First-principles data

PET-MAD-S 1.6+D3(BJ) (machine-learned potential) run on ordered AlSe0.5S0.5 (R3m, rhombohedral) (remark: without LO-TO splitting) finished: highest-frequency Γ mode without LO–TO splitting = 454 cm-1
MS2 run on antiperovskite Mn3GaC, FM state finished: theoretical electronic band gap = 0.00 eV
PBE run on Fe6CoPt (P4/mmm), -1% uniaxial strain along [110] finished: mean strain normal to the load axis = 0.375 %
LDA run on ordered Ge1.5Si1.5N4 (Cc, monoclinic) finished: theoretical electronic band gap = 3.22 eV
PBE run on KBiZr2O6 (Pmm2, orthorhombic) finished: volumetric mass density = 5.906 g cm⁻³, average nearest-neighbor distance = 2.154 Å, lattice constant a = 4.141 Å, unit-cell parameter b = 8.408 Å, length of lattice vector c = 4.251 Å, average of the 8 shortest interatomic distances from the Bi site = 2.656 Å
PBE run on Sc2LuAlO6 (R3, rhombohedral) (remark: doubtful) finished: hole effective mass (harmonic mean over directions) = 2.117 mₑ
r²SCAN+rVV10 run on zirconium silicon telluride (ZrSiTe) (P4/nmm, tetragonal), -2% [110] uniaxial strain (remark: doubtful: it relaxed to a cell whose proportions differ from the given one's by over 8%) finished: cell volume per atom = 22.3 Å^3/atom; vs expt.: unstrained ZrSiTe (P4/nmm): volume = 21.66 Å³/atom (295 K, diffraction)
GFN1-xTB (tight binding) run on PtSSe, two-dimensional crystal finished: theoretical electronic band gap = 1.24 eV
PBEsol run on TaNbCN (P-6m2, hexagonal), ε_biax = +2% in the (0001) plane finished: cell volume per atom = 11.3 Å^3/atom
PBE run on HfGeSi2O8 (Pm, monoclinic) (remark: doubtful: it includes the strain energy of another functional's geometry) finished: formation energy from the elements = -2.40 eV atom⁻¹
PW91 run on TiTaGe2Si2 (F222, orthorhombic) finished: DOS within ~0.2 eV of EF = 0.307 states/eV per atom
vdW-DF-cx run on ordered Mg0.5Zn0.5O (Pm, monoclinic), ε_biax = +2% in the (010) plane finished: electron effective mass = 0.25 mₑ
LDA run on PtZnAl4 (I422, tetragonal), -0.8% [001] uniaxial strain finished: DOS within ~0.2 eV of EF = 0.346 states/eV per atom, energy relative to the unstrained structure = 0.559 meV atom⁻¹, σ (uniaxial, tension positive) = -1.504 GPa
PBEsol run on CsCl-type AuZn finished: cell volume per atom = 15.3 Å^3/atom; vs expt.: volume = 16.23 Å³/atom (diffraction)
PBEsol run on BeCd3S2Se2 (P3m1, trigonal), ε_biax = +0.5% in the (11-20) plane finished: cell volume per atom = 23.7 Å^3/atom
PBE+D3 run on antiperovskite lithium oxychloride finished: softest optical mode frequency at q = 0 (negative if unstable) = 151.2 cm-1